DFT results

- CuAl2-type Cr2B, at 1.5 GPa: LDA (VWN) average DOS within approximately ±0.2 eV of the Fermi level 0.892 states/eV per atom
- Zn5CdSnO8 [Immm]: DFT-r2SCAN mean atomic volume 11.3 Å3/atom
- Ru2SrSe6 [#162]: SOGGA11 bulk modulus B0 77 GPa
- SnCoMnTi [#216]: DFT-PBEsol (remark: without LO-TO splitting) maximum zone-center phonon frequency (no LO-TO splitting) 267 1/cm
- AgH4WNTe4 [I-4]: MACE-MPA-0+D3(BJ) (machine-learned potential) heat of formation -0.13 eV/atom
- Ni4PtFe [#65], +4.5% biaxial strain in the (100) plane, other dimensions held: PBEsol+DMFT largest paramagnetic-state d-shell local moment at long times 2.792 Bohr magnetons, maximum instantaneous local moment of a d shell 2.949 Bohr magnetons
- Ga5InBP7 [#160]: DFT-r2SCAN mean atomic volume 19.8 Å3/atom
- AgNi2Mo [#123]: PET-OMat-S (machine-learned potential) elastic stiffness constant C44 84.91 GPa, Poisson's ratio (Hill) 0.323, isotropic aggregate VP 4.958 km s⁻¹, polycrystalline shear wave velocity 2.537 km s⁻¹, elastic Debye temperature θD 353.9 K
- C18H10Cl2O2S2 [#2], at 8 GPa: rVV10 mean atomic volume 8.8 Å3/atom; vs measured: C18H10Cl2O2S2 (P-1) at ambient pressure: volume = 11.20 Å³/atom (130 K, diffraction)
- Cs4RbCuO2Se [P4/mmm]: SevenNet-l3i5 (machine-learned potential) (remark: without LO-TO splitting) maximum zone-center phonon frequency (no LO-TO splitting) 620 1/cm
- anatase TiO2: optB88-vdW mean atomic volume 11.6 Å3/atom; vs measured: volume = 11.35 Å³/atom (298 K, diffraction)
- Hf3Zr3PtSb2 [P-62m], +2% biaxial strain in the (0001) plane: DFT-HSE06 mean atomic volume 22.0 Å3/atom
- fcc Ar [Fm-3m]: DFT-r2SCAN conduction-band effective mass 0.60 m_e; vs measured: electron mass = 0.5 m_e (solid, from Wannier series of Xe impurity, impurity exciton spectra)
- Ag3Ti2 [#139], at 15 GPa: PBEsol+DMFT computed E_gap 0.00 eV
- Li2O [#62], +1.5% uniaxial strain along [001], other dimensions held: DFT-HSE06 (remark: doubtful) mh* (harmonic average over directions) 1.450 m_e
- elpasolite YNaCs2Br6, +1.6% biaxial strain in the (001) plane: rSCAN conduction-band effective mass 1.40 m_e
- Al6N4PAs [P3m1]: DFT-PBEsol lowest zone-center optical phonon frequency (negative if imaginary) 32.91 1/cm
- BiCa4Se2Cl [#139]: WC computed minimum direct band gap 1.124 eV
- lithium niobate-type TiMgO3: DFT-HSE06 conduction-band effective mass 1.70 m_e
- PtFeBaP2 [#22], -1.5% uniaxial strain along [110]: DFT-r2SCAN magnetic moment per atom 0.00 μB/atom
- hexagonal graphite (C), +3% shear strain between [11-20] and [0001]: optB88-vdW energy difference ΔE with respect to the unstrained lattice 0.116 meV per atom, σ_shear 0.139 GPa
- CH4N2S [#26]: HSE06+BSE EB of the lowest-lying direct exciton 1.664 eV, lowest bright exciton energy 3.672 eV, BSE refractive index at 589 nm 1.941
- K2CsAsO4 [#121]: rSCAN conduction-band effective mass 0.44 m_e
- Rh2FeHf3 [#123], +1.2% biaxial strain in the (001) plane: MS-B86bl average DOS within approximately ±0.2 eV of the Fermi level 0.698 states/eV per atom, spin polarization P close to the Fermi level 22.74 %, largest single-site spin moment (m_max) 1.286 Bohr magnetons
- InFe2O [#141]: DFT-r2SCAN (remark: not the ground state) average DOS within approximately ±0.2 eV of the Fermi level 0.412 states/eV per atom, largest single-site spin moment (m_max) 2.797 Bohr magnetons
- La2ErO4Cl [#123]: DFT-PBEsol (remark: not the ground state) largest single-site spin moment (m_max) 2.842 Bohr magnetons
- HfWS2Te2 [P3m1]: rVV10 heat of formation -0.65 eV/atom
- SiS2 [#194]: DFT (LDA) average DOS within approximately ±0.2 eV of the Fermi level 0.174 states/eV per atom, structural energy difference relative to the I4/mcm form 373.8 meV per atom
- ordered Ta2.5Nb2.5Mn [#25], Pmm2 order with 34% unlike pairs: DFT-r2SCAN mean atomic volume 16.8 Å3/atom
- BiInNaCs [#160]: optB86b-vdW mh* (harmonic average over directions) 0.374 m_e
- ZrP2O6H2 [#164], +0.8% biaxial strain in the (0001) plane: HSE06+D3 conduction-band effective mass 0.97 m_e
- PtCoIrTi [#216]: WC average DOS within approximately ±0.2 eV of the Fermi level 1.472 states/eV per atom, ⟨vF⟩ 1.841 10⁵ m/s, spin polarization P close to the Fermi level -43.68 %, largest single-site spin moment (m_max) 1.414 Bohr magnetons